Computed values

Within r2SCAN, monoclinic AuFeSi₂ (space group P2₁, monoclinic) is found to have a volume per atom of 13.9 Å3/atom.

Within PBEsol+U+V (U and V by linear response), Cu2ZnMnIn2O6 (space group Pm) (element: Mn) is found to have a PBEsol+U+V band gap of 0.38 eV.

Within r2SCAN, trigonal Al₂IrO₆ (space group P-31c, trigonal) (remark: the magnetic order is undecided) is found to have a max. atomic moment of 0.95 Bohr magnetons and a net magnetization of 0.00 T.

tetragonal MnSe (space group P4/nmm, tetragonal) was studied in r2SCAN, where its max. atomic moment equals 4.11 Bohr magnetons, its net magnetization equals 0.00 T and its energy gain of the FM state over the most stable alternative spin configuration equals -353 meV per magnetic atom.

Within PBEsol, hexagonal AlMn₅Ti₃ (space group P6₃/mcm, hexagonal) is found to have a bulk elastic modulus of 209 GPa.

hexagonal FeRu₃ (space group P6₃/mmc, hexagonal) (double counting: fixed, bands: pbesol, kelvin: 600) was studied in PBEsol+DMFT at 600 K with a fixed double counting, paramagnetic, where its energy gap from paramagnetic DMFT equals 0.0 eV, its DMFT mass enhancement equals 1.39, its DMFT Sommerfeld coefficient C_el/T per formula unit equals 10.9 mJ/(mol K²), its largest long-lived local moment along one axis in paramagnetic DMFT equals 0.53 Bohr magnetons and its largest instantaneous local magnetic moment along one axis from DMFT equals 2.00 Bohr magnetons.

rhombohedral BeMgO₂ (space group R-3m, rhombohedral) was studied in r2SCAN, where its net spin moment equals 0.00 μB per atom.

Within r²SCAN+rVV10, the (110) surface of Mn2NbSn (space group Fm-3m) is found to have a work function Φ of 4.47 eV.

Within r2SCAN, the (113) surface of tetragonal GeHf₂Ni₉ (space group P4/mmm, tetragonal) (non-spin-polarized) is found to have a specific surface energy of 2.16 J/m2.

tetragonal Fe₃NS₂ (space group I-4m2, tetragonal) was studied in r2SCAN, where its calculated density equals 4.40 g/cm³, its atomisation energy per atom equals 4.46 eV atom⁻¹ and its total density of states (TDOS) at E_F equals 0.388 per eV per atom.

Within HSE06, Ca2GaNbN4 (space group I-4) is found to have a theoretical smallest direct gap of 4.36 eV and a theoretical band gap including spin-orbit coupling of 4.05 eV.

When As2GeZn (I-42d) is measured, the band gap is 1.15 eV (chalcopyrite, at Γ). Within HSE06, chalcopyrite As₂GeZn (space group I-42d, tetragonal) is found to have a theoretical smallest direct gap of 1.12 eV.

orthorhombic CsCuPo₃Se (space group P2₁2₁2₁, orthorhombic) was studied in r²SCAN+rVV10, where its calculated density equals 7.25 g/cm³, its decomposition energy ΔE_d (compound minus competing phases) equals 107 meV per atom and its atomisation energy per atom equals 2.85 eV atom⁻¹.

tetragonal O₄SnTi₂ (space group I4₁/a, tetragonal) was studied in r²SCAN+U+rVV10, where its net spin moment equals 0.00 μB per atom.

rhombohedral Ga₃O₆Rh (space group R3, rhombohedral) was studied in HSEsol, where its theoretical energy band gap equals 3.85 eV.

Within rev-vdW-DF2, rhombohedral MoS₃ (space group R-3, rhombohedral) is found to have a volume per atom of 20.3 Å3/atom.

CoNi3Pt2 (space group P4/mmm) was studied in r2SCAN, where its formation energy from the elements equals -0.05 eV atom⁻¹.

Within r2SCAN, NaTcO(AsO4) (space group C2/c) is found to have a calculated density of 4.67 g/cm³, a decomposition energy ΔE_d (compound minus competing phases) of -21 meV per atom and an atomisation energy per atom of 4.72 eV atom⁻¹.

rhombohedral Ir₃O₁₂Rb₂Ti (space group R-3m, rhombohedral) was studied in r2SCAN, where its resultant moment per magnetic site with spin orientations relaxed equals 0.00 Bohr magnetons.

trigonal AlGaInMnO₆ (space group P3m1, trigonal) was studied in HSE06 (remark: the magnetic order is undecided), where its net spin moment equals 0.13 μB per atom.

The (031) surface of Li2Pt5Al (space group Pbam) was studied in r2SCAN, where its specific surface energy equals 1.66 J/m2.

monoclinic BiF₆Mn (space group P2₁/c, monoclinic) was studied in r²SCAN+U+rVV10, where its formation energy from the elements equals -2.68 eV atom⁻¹.

MgHf2Ta2C2 (space group I4/mmm) was studied in r2SCAN, where its net spin moment equals 0.00 μB per atom.

CoMnFeCrN4 (space group I-4) was studied in r2SCAN, where its net spin moment equals 0.24 μB per atom.

Experiment gives O2Sr (I4/mmm) a volume of 13.76 Å³/atom (diffraction). monoclinic O₂Sr (space group C2, monoclinic) was studied in r2SCAN, where its volume per atom equals 15.4 Å3/atom.

tetragonal O₈SiZr₃ (space group I-42m, tetragonal) was studied in r2SCAN, where its formation energy from the elements equals -3.54 eV atom⁻¹.

orthorhombic As₄BaCo₂Nb₂ (space group Imma, orthorhombic) was studied in r²SCAN+rVV10, where its formation energy from the elements equals -0.62 eV atom⁻¹.

Within r2SCAN, MnFe2Sb3 (space group P63/mcm) is found to have a stabilization energy of the best altermagnetic state over the best non-altermagnetic state of -14.5 meV per magnetic atom.

Within r²SCAN+U, Cr2TiO6 (space group P21) is found to have a bulk elastic modulus of 233 GPa.

rhombohedral CoO₆Rh₃ (space group R-3m, rhombohedral) was studied in r²SCAN+U, where its formation energy from the elements equals -1.07 eV atom⁻¹.

monoclinic NiO₅Sr₃ (space group P2₁/m, monoclinic) was studied in r²SCAN+U, where its theoretical energy band gap equals 1.16 eV.

Within r2SCAN, tetragonal LiO₂Ti (space group I4₁/amd, tetragonal) is found to have an elastic shear modulus of 126 GPa and a Young's modulus of elasticity of 304 GPa.